Computed values

compound	symmetry	case	functional	remark	result	lab value
triclinic CsTbBr$_{4}$	P$\bar{1}$	(010)-oriented surface, against: Si	band alignment (HSE06, as a correction to r²SCAN+rVV10)	about 0.7 eV more on a face of like energy; 4f levels left out	energy barrier for hole transfer from silicon at the most stable face with the HSE06 hybrid functional 1.83 eV	-
Ca7Zn8Os(CO3)16	R-3	-	HSE	-	bandgap calculated with spin–orbit coupling (SOC) 2.63 eV	-
Ba4SiTe2	I-42d	-	HSE	-	calculated smallest direct band-gap energy E$_{g}$,dir 1.06 eV; bandgap calculated with spin–orbit coupling (SOC) 1.04 eV	-
Cu3Cd2In3Si4S16	P-4	-	DD-r²SCANH with spin-orbit coupling	-	offset of the lowest direct gap above the band gap computed with DD-r²SCANH 0.17 eV	-
TlLaS2	R-3m	P on S's site	the study of a defect in DD-RSH-CAM (with r²SCAN+rVV10's lattice and size correction)	-	depth of the defect donor level below the conduction band edge (DD-RSH-CAM functional) 2.29 eV; defect acceptor level above the VBM (DD-RSH-CAM) 0.55 eV; DD-RSH-CAM energy separation between the deepest defect level and the nearer of the VBM and CBM 0.55 eV	-
orthorhombic Cs$_{2}$Ag$_{2}$SiTe$_{4}$	Ibam	-	r²SCAN+rVV10	-	volume 34 A^3/atom	-
orthorhombic Mg$_{2}$PdO$_{4}$	Imma	-	DD-RSH-CAM with spin-orbit coupling	-	calculated band gap E$_{g}$ 3.9 eV	-
tetragonal ZrIn$_{2}$	I4$_{1}$/amd	-	r²SCAN	-	E$_{form}$ -0.4 eV per atom	formation enthalpy -114.6 kJ/mol (298 K, drop solution calorimetry in liquid aluminium)